First-principles data

Calculations on ScHf₂NbO₈ [Cmm2, #35] with MACE-MPA-0 (machine-learned potential) yield a bulk modulus K of 192 GPa.
With GGA-PBEsol, we obtain for Hf3Zr2N5 [I4/mmm] (+4.5% shear strain between [100] and [001]) an electronic DOS in a window of about ±0.2 eV centered on the Fermi energy of 0.303 states/eV per atom, an energy difference ΔE with respect to the unstrained lattice of 9.034 meV per atom and a stress in shear of 5.742 GPa.
With GW (G₀W₀@PBEsol), we obtain for GeSi3 [Cmcm] a theoretical direct band gap of 1.047 eV.
Calculations on PbGa2O4 [Cc] (+1.5% biaxial strain in the (001) plane, other dimensions held) with GGA-PBE yield an energy difference ΔE with respect to the unstrained lattice of 2.717 meV per atom and a ⟨σ∥⟩ (tension positive) of 2.009 GPa.
Calculations on LiCrPBr [P3m1, #156] with GGA-PBEsol yield a highest spin moment of any atom of 2.920 μ_B.
With WC, we obtain for gamma-VH2 [Fm-3m] a V/N of 6 Å^3/atom. In experiments on it, the volume is 6.49 Å³/atom (diffraction).
With r2SCAN meta-GGA, we obtain for monoclinic BaBiO₃ [C2/m, #12] (applied [100]–[010] shear of +1.12%) a mean nearest-neighbour distance of 2.262 Å, a shortest center-to-vertex distance in the Ba coordination polyhedron of 2.697 Å and a first-shell Ba bond distance (max.) of 2.890 Å.
With GGA-PBEsol, we obtain for PbSbS₂Br [C2/m, #12] (+1% strain applied along the [100] axis) an electron effective mass m* of 0.31 mₑ.
Calculations on LiBiTi₂O₆ [Pmm2, #25] (+2.4% strain applied along the [100] axis) with revPBE yield a theoretical energy gap of 2.7 eV.
Calculations on ordered W₀.₅Mo₀.₅SeTe [P-6m2, #187] (-1.2% isotropic strain within the (0001) plane) with GGA-PBE yield a theoretical direct band gap of 0.962 eV.
Calculations on YSc₂BN₄ [Cm, #8] (pressure: 6 GPa) with AM05 yield a theoretical direct band gap of 1.744 eV.
With LDA+U, we obtain for Mn2ZrTiO6 [R3] (+1.5% uniaxial strain along [1-100]) a highest spin moment of any atom of 4.533 μ_B.
Calculations on wurtzite GaP with RPBE yield a theoretical direct band gap of 1.347 eV. Experiment gives GaP (P63mc) a band gap of 2.19 eV (nanostructure, film, 10 K, photoluminescence excitation).
With GGA-PBE, we obtain for ordered Cd₀.₅Mg₀.₅CS₃ [R-3, #148] a harmonic average of the effective mass of holes over crystal directions of 1.086 mₑ.
With Stillinger-Weber (force field), we obtain for Hg6SeTe5 [P3m1] a V/N of 33 Å^3/atom.
With r2SCAN meta-GGA, we obtain for ordered Ga₀.₇₅Al₀.₂₅N [Pm, #6] (Pm ordered phase, 33% dissimilar pairs) (remark: doubtful: it includes the strain energy of another functional's geometry) an energy per atom referenced to the Pm-ordered phase with 38% unlike pairs of 0.627 meV per atom.
Calculations on Ba₃GeO₄ [Pm-3m, #221] with MACE-MPA-0 (machine-learned potential) yield a G_Hill of 35.51 GPa, a VRH Young's modulus of 91.77 GPa, an elastic stiffness coefficient c11 of 128.3 GPa, an elastic stiffness coefficient c12 of 46.30 GPa and an elastic stiffness coefficient c44 of 32.26 GPa.
With DFT-LDA, we obtain for RuSi₂ [Fm-3m, #225] (in the unit cell of CoSi₂) an electronic DOS in a window of about ±0.2 eV centered on the Fermi energy of 0.571 states/eV per atom and an average electron speed at the Fermi level of 6.734 10⁵ m/s.
With r2SCAN meta-GGA, we obtain for Bi₂WO₆ [Cmce, #64] (remark: doubtful) an electron effective mass m* of 0.35 mₑ.
Calculations on BaEuHf2O6 [P4/mmm] (on the lattice of BaEuTi2O6) with GGA-PBEsol yield a mean nearest-neighbour distance of 2.124 Å and a mean distance d_avg of the 6 nearest atoms from the Hf site of 1.966 Å.
Calculations on ZrMo3Fe3Si6 [Cmm2] (at 20 GPa) with SevenNet-0 (machine-learned potential) (remark: not the ground state) yield a V/N of 13 Å^3/atom.
With GGA-PBEsol, we obtain for InGa₂P₂As [Imm2, #44] a V/N of 23 Å^3/atom.
With GGA-PBEsol, we obtain for ordered Ba₀.₅Sr₀.₅TiO₃ [Fm-3m, #225] (+1% isotropic strain within the (001) plane) (remark: doubtful) a harmonic average of the effective mass of holes over crystal directions of 1.141 mₑ.
Calculations on defect chalcopyrite CdIn₂Se₄ with GGA-PBE yield a V/N of 30 Å^3/atom.
With PET-OMat-S (machine-learned potential), we obtain for spinel MgIn₂O₄ (remark: without LO-TO splitting) a top zone-centre optical mode of 561 1/cm.
With PET-OMat-S (machine-learned potential), we obtain for WTiO₄ [Cmmm, #65] (remark: doubtful: it relaxed to a cell whose proportions differ from the given one's by over 8%) a V/N of 12 Å^3/atom.
With GGA-PBEsol, we obtain for wurtzite CdO a V/N of 16 Å^3/atom. Experiment gives CdO (Fm-3m) a volume of 12.94 Å³/atom (diffraction).
With GGA-PBE, we obtain for LiGaO₂ [Cmmm, #65] a V/N of 12 Å^3/atom. When LiGaO2 (Pna21) is measured, the volume is 10.75 Å³/atom (diffraction).
With PBE0@PBE, we obtain for Cs2AgSbI6 [Fm-3m] a theoretical direct band gap of 2.631 eV.
With GGA-PBE, we obtain for TiCo₆Ge₃Si₃ [P3m1, #156] (-1% isotropic strain within the (0001) plane) an electronic DOS in a window of about ±0.4 eV centered on the Fermi energy of 0.745 states/eV per atom, a spin polarisation in the vicinity of the Fermi level of -1.19 %, a highest spin moment of any atom of 0.281 μ_B, an energy difference ΔE with respect to the unstrained lattice of 2.591 meV per atom and a ⟨σ∥⟩ (tension positive) of -3.525 GPa.
With PET-OMat-S (machine-learned potential), we obtain for ordered RuGe₀.₅Si₀.₅ [P2₁, #4] (-1.5% strain applied along the [010] axis) a V/N of 14 Å^3/atom.
With DFT-LDA, we obtain for VHfTa2Si2 [Amm2] (at 6 GPa) an electronic DOS in a window of about ±0.2 eV centered on the Fermi energy of 0.686 states/eV per atom.